Computed values

BaSrAuO₂I (space group C2/m) was studied in GGA-PBEsol, where its atomic volume equals 25.9 A^3/atom.

SiP (space group R-3m) was studied in HSE06+D3(BJ), where its atomic volume equals 19.2 A^3/atom. As measured, SiP (Cmc21) has a volume of 20.64 Å³/atom (293 K, diffraction).

Within r²SCAN, FePdCu₂ (space group P4mm) is found to have an atomic volume of 12.6 A^3/atom.

Within OFR2, ScMoFe₄ (space group F4̄3m) (remark: doubtful) is found to have an atomic volume of 12.9 A^3/atom.

Within SevenNet-l3i5 (machine-learned potential), AlVGe (space group P4/nmm) is found to have an atomic volume of 15.5 A^3/atom.

Ga₃BP₃Sb (space group P3m1) was studied in GGA-PBEsol, where its atomic volume equals 19.6 A^3/atom.

Cd₅ZnTe₃SSe₂ (space group Cm) was studied in PET-OMat-S (machine-learned potential), where its atomic volume equals 31.2 A^3/atom.

Within GGA-PBEsol, NaLi₂AsBr₆ (space group R3̄) is found to have an atomic volume of 26.6 A^3/atom.

Within r2SCAN+D3(BJ), Y₂In₂Se₃S₃ (space group Cm) is found to have an atomic volume of 27.0 A^3/atom.

Within HSE, Sc₂O (space group P6₃mc) is found to have an atomic volume of 15.5 A^3/atom.

Within GGA-PBEsol, Y₂AgAuS₄ (space group Pm) is found to have an atomic volume of 22.5 A^3/atom.

Within SevenNet-0 (machine-learned potential), Hg₃SSeTe (space group Cm) is found to have an atomic volume of 31.5 A^3/atom.

Within GGA-PBEsol, Ge3SSe2 (space group C2/c) is found to have an atomic volume of 20.7 A^3/atom.

CaIrGe₂ (space group R3̄m) was studied in HSE12s, where its atomic volume equals 19.5 A^3/atom.

Within HSE, Cd2SnPbSb4 (space group I-4) is found to have an atomic volume of 35.7 A^3/atom.

B11 TiAu (space group P4/nmm) (+0.8% uniaxial strain along [001]) was studied in r²SCAN, where its atomic volume equals 16.9 A^3/atom. Measurements on unstrained TiAu (Pm-3m) find a volume of 17.23 Å³/atom (diffraction).

TeICl (space group P1) was studied in optPBE-vdW, where its atomic volume equals 37.0 A^3/atom.

Within r²SCAN, Cu2HgSnS4 (space group I-42m) is found to have an atomic volume of 21.3 A^3/atom.

MgZnO2 (space group P4/nmm) (at 4 GPa) was studied in SevenNet-0 (machine-learned potential), where its atomic volume equals 9.7 A^3/atom.

AlB2-type CaSi2 (space group P6/mmm) (at 2.5 GPa) was studied in BLYP, where its atomic volume equals 20.8 A^3/atom. Experiment gives CaSi2 (P-3m1) at ambient pressure a volume of 22.25 Å³/atom (diffraction).

CaSr₃Zn₂ (space group P4mm) was studied in DFT-LDA, where its atomic volume equals 31.7 A^3/atom.

Mg₂Zn₃Se₃TeS (space group Cm) was studied in GGA-PBEsol, where its atomic volume equals 24.2 A^3/atom.

niobium nitride (space group P6̄2m) was studied in HSE, where its atomic volume equals 11.2 A^3/atom. In experiments on NbN (Fm-3m), the volume is 10.47 Å³/atom (diffraction).

Within HSE, In₅P₄Sb (space group Cm) is found to have an atomic volume of 27.3 A^3/atom.

sodium lutetium sulfide (space group R3̄m) (+3% biaxial strain in the (0001) plane) was studied in r²SCAN, where its atomic volume equals 22.5 A^3/atom. In experiments on unstrained NaLuS2 (R-3m), the volume is 21.49 Å³/atom (293 K, diffraction).

Within r²SCAN, Ca3Cu2Zn2P4 (space group P-3m1) (-1.5% uniaxial strain along [0001]) is found to have an atomic volume of 18.4 A^3/atom. Measurements on unstrained Ca3Cu2Zn2P4 (P-3m1) find a volume of 18.71 Å³/atom (diffraction).

BaSr₂CaO₄ (space group Cmmm) (-0.8% biaxial strain in the (001) plane) was studied in PET-OMat-S (machine-learned potential), where its atomic volume equals 17.6 A^3/atom.

YSc₃ (space group P6₃/mmc) was studied in r²SCAN, where its atomic volume equals 26.9 A^3/atom.

Within r²SCAN, KHCl2 (space group C2/c) is found to have an atomic volume of 26.7 A^3/atom.

RbTaSCl₄ (space group C2) was studied in GGA-PBEsol, where its atomic volume equals 27.6 A^3/atom.

Within r²SCAN, Ba2In2O5 (space group Ima2) (+1% biaxial strain in the (001) plane) is found to have an atomic volume of 17.2 A^3/atom. As measured, unstrained Ba2In2O5 (Ima2) has a volume of 16.97 Å³/atom (diffraction).

MgZn₃S₂SeTe (space group Pm) was studied in r²SCAN, where its atomic volume equals 23.3 A^3/atom.